Formula & Space group & System & Method & Remark & Result & experiment \\
\hline
TaSe$_2$ & - & 2D sheet & r2SCAN & - & density of states within about 0.2 eV of the Fermi level 0.757 states/eV per atom & - \\
ScGaB2N4 & P-42m & +0.8% uniaxial strain along [110] & GW (G0W0 from PBE) & - & calculated smallest direct gap 3.746 eV & - \\
ordered Sn$_{0.5}$Ge$_{1.5}$SiP$_4$ & Pm & - & MACE-MPA-0 (machine-learned potential) & without LO-TO splitting & highest zone-center phonon frequency 494 cm⁻¹ & - \\
beta-Si3N4 & P63/m & started as P63/m & PBEsol & without LO-TO splitting & highest zone-center phonon frequency 1041 cm⁻¹ & highest zone-centre phonon 1047 cm⁻¹ (Raman) \\
4H-SiC & - & -2.4% biaxial strain in the (0001) plane & PBE & - & static dielectric constant 10 & SiC (4H, P63mc): static permittivity 10 (298 K, undoped) \\
ordered Hf$_{0.25}$Zr$_{0.75}$Se$_2$ & C2/m & +1.2% uniaxial strain along [100] & PBEsol & - & energy relative to the unstrained cell 0.626 meV/atom; uniaxial stress, positive in tension 0.720 GPa & - \\
chalcopyrite GaCuS$_2$ & - & - & PET-OMAD-S (machine-learned potential) & - & volume 18 Å³ per atom & volume 18.72 Å³/atom (diffraction) \\
ordered Ge$_{0.75}$Si$_{0.25}$ & Pmn2$_1$ & +1.5% uniaxial strain along [001] & PBEsol & - & volume 22 Å³ per atom & - \\
VBiO$_4$ & Cmmm & - & PBE & doubtful: the gap is so narrow that the bands may be crossed or inverted & calculated smallest direct gap 0.109 eV & - \\
ZrS$_2$ & P4$_2$/nmc & - & SCAN & doubtful: it includes the strain energy of another functional's geometry & formation energy -1.6 eV per atom & ZrS2 (P-3m1): formation enthalpy -1.99 eV/atom (298 K) \\
BiScO3 & R-3c & - & HSE06 & - & calculated smallest direct gap 3.024 eV & - \\
AgLa & Pm$\bar{3}$m & - & r2SCAN & - & elastic constant C44 22.47 GPa; Poisson's ratio (Hill average) 0.361; longitudinal speed of sound in a polycrystal 3.241 km/s; transverse speed of sound in a polycrystal 1.512 km/s; elastic Debye temperature 167.5 K & C44 20.9 GPa (270 K, elastic constant measurement), Debye temperature 125 K (cubic, calorimetric) \\
VTa$_5$C$_6$ & P$\bar{3}$m1 & - & PBE & - & density 13.06 g/cm³; mean distance to the nearest neighbour 2.209 Å; lattice constant a 3.141 Å; lattice constant c 15.29 Å; mean distance from the V site to its 6 nearest neighbours 2.156 Å & - \\
SnCuAg$_2$ & Pmm2 & at 20 GPa & PBE & - & volume 15 Å³ per atom & - \\
ordered Ge$_{0.5}$Sn$_{0.5}$O & P4/nmm & at 2 GPa & rev-vdW-DF2 & - & lattice constant a 3.708 Å; lattice constant c 8.911 Å; density 6.053 g/cm³; mean distance to the nearest neighbour 2.132 Å; shortest distance from O to its first shell of neighbours 2.107 Å; longest distance from O to its first shell of neighbours 2.208 Å & - \\
ZnGeN$_2$ & R$\bar{3}$m & +1.5% biaxial strain in the (10-10) plane, other dimensions held & PET-OMAD-S (machine-learned potential) & - & lowest optical phonon at the zone centre (negative if imaginary) 73.83 cm⁻¹ & - \\
MgI$_2$ & - & 2D sheet & PBEsol & - & electron affinity 2.8 eV & - \\
Au$_2$S & Pn$\bar{3}$m & - & PET-OMAD-S (machine-learned potential) & - & volume 24 Å³ per atom & volume 21.09 Å³/atom (diffraction) \\
MgGeN$_2$ & P3m1 & -1.6% uniaxial strain along [0001] & PBE & doubtful & shortest distance from Ge to its first shell of neighbours 1.782 Å; longest distance from Ge to its first shell of neighbours 1.782 Å & - \\
15R-ZnS & R3m & - & LDA & doubtful: it includes the strain energy of another functional's geometry & energy relative to the wurtzite structure -2.34 meV/atom & - \\
NiCoRu$_2$Si$_8$ & P2/m & - & LAK & - & density of states within about 0.4 eV of the Fermi level 0.360 states/eV per atom & - \\
cubic SrTiO3 & Pm-3m & -1.2% uniaxial strain along [111] & PBEsol & - & volume 12 Å³ per atom & unstrained SrTiO3 (Pm-3m): volume 11.91 Å³/atom (diffraction) \\
MgScB4 & Pmmm & - & PBEsol & - & density of states within about 0.2 eV of the Fermi level 0.200 states/eV per atom & - \\
AlGaNSb & Pmm2 & - & PET-OMat-S (machine-learned potential) & - & volume 19 Å³ per atom & - \\